DFT results

Formula, Space group, Case, Method, Remark, Result, measured
LiOH, P4/nmm, "ε_biax = +2% in the (001) plane, all other strains zero", r2SCAN+D3(BJ), -, ⟨dNN⟩ 1.293 Å; shortest Li–neighbor distance in the first coordination shell 1.953 Å; longest Li–X distance (X = first-shell neighbor) 1.953 Å, -
KLaZrTiO6, P2/m, -, r2SCAN, doubtful, effective mass of electrons 0.74 mₑ, -
CaCuP, P63/mmc, +1.5% uniaxial strain along [0001], PBEsol, -, cell volume per atom 18.0 Å^3/atom, -
CaBaSn2O6, P4/mmm, in the CaBaTi2O6 lattice, r2SCAN, -, calculated band gap Eg 3.24 eV, -
InGaAsBi, Pmm2, -, LDA, -, Hill-averaged shear modulus GH 24.14 GPa; Hill-averaged Young's modulus 62.68 GPa; νH 0.298; longitudinal wave speed cL in a polycrystal 3.537 km/s; shear sound speed (polycrystalline) 1.897 km/s; Debye characteristic temperature from elastic data 205.3 K, -
zinc-blende ZrC, -, -, PBEsol, -, energy relative to the rock-salt phase 713.5 meV atom⁻¹, -
YAuS3, C2/c, -, PBE, doubtful: the gap is so narrow that the bands may be crossed or inverted, calculated direct band gap 0.464 eV, -
wurtzite CdTe, -, -, PBE, -, energy difference ΔE with respect to the zincblende phase 4.31 meV atom⁻¹, -
KLaFeTaO6, F-43m, -, r2SCAN, -, maximum local spin moment 4.138 Bohr magnetons, -
BN, Fmm2, -, LDA, -, cell volume per atom 8.5 Å^3/atom, BN (F-43m): volume 5.91 Å³/atom (diffraction)
TiZrS2Se2, P3m1, -, PBE, doubtful: it includes the strain energy of another functional's geometry, E_form -1.33 eV/atom, -
HfZrS4, P-4m2, -, PBE, without LO-TO splitting, ω_max(Γ) 369 cm-1, -